Formula & Symmetry & System & measured & Method & Remark & Result \\
\hline
GeO4Sn & Cmmm, No. 65 & - & - & GGA-PBE & - & E_form -1.55 eV/atom \\
copper tin oxide CuSnO2 & P4mm, No. 99 & atomically thin sheet, 5 layers & - & PBE+D3(BJ) & doubtful & DOS near EF (about ±0.2 eV) 0.437 states/eV per atom \\
Ge2Si2TiZr(110) slab & F222, No. 22 & 6.5 Å film & - & LDA & - & WF 4.50 eV \\
Ni-Fe compound NiFe & - & (101)-oriented slab, about 10 Å thick ({111} on the underlying cubic axes) & - & GGA-PBEsol & - & unit-cell parameter a 2.466 angstrom; b-axis lattice constant 4.309 angstrom; nearest-neighbor distance averaged over all atoms 2.446 angstrom; thickness between the outermost atoms 8.059 angstrom \\
beta′-AgZn & Pm-3m & - & volume = 15.72 Å³/atom (diffraction) & AM05 & - & volume 15.0 A^3/atom \\
tungsten molybdenum selenide WMoSe4 & P-6m2, No. 187 & Bi_W center, under +2.4% of biaxial strain in the (0001) plane, 1 in 4 & - & rev-vdW-DF2 & - & calculated energy separation between the highest filled and lowest empty states 0.000 eV \\
indium aluminum phosphide InAl2P3 & Cm, No. 8 & Hf_In center (site 2 of 2), 1 in 6 & - & GGA-PBEsol & - & unit-cell parameter a 14.66 angstrom; b-axis lattice constant 3.956 angstrom; lattice constant c 9.420 angstrom; average bond length at the dopant site (4 nearest neighbors) 2.503 angstrom; relative change in volume per atom -0.019 % \\
cristobalite-like germanium(IV) selenide(110) slab & I-42d, No. 122 & 8.2 Å film & - & optB86b-vdW & doubtful: it includes the strain energy of another functional's geometry & specific surface energy 0.63 J/m^2 \\
Th2Cu & I4/mcm & (101) surface, 11.1 Å film & - & r²SCAN & - & nearest-neighbor distance averaged over all atoms 2.910 angstrom; film thickness t from the outermost nuclear positions 9.497 angstrom; minimum nearest-neighbour distance 2.762 angstrom \\
Cu3Sn & P63/mmc & - & - & PBEsol+D3 & - & DOS near EF (about ±0.2 eV) 0.267 states/eV per atom \\
CaCdGeP2 & P63mc, No. 186 & Sr_Ca center, 1 in 8 & - & HSEsol & - & calculated energy separation between the highest filled and lowest empty states 0.074 eV \\
tungsten mononitride (WN) & P63mc, No. 186 & (10-10) surface, 7.5 Å film & - & PW91 & doubtful: it includes the strain energy of another functional's geometry & specific surface energy 1.26 J/m^2 \\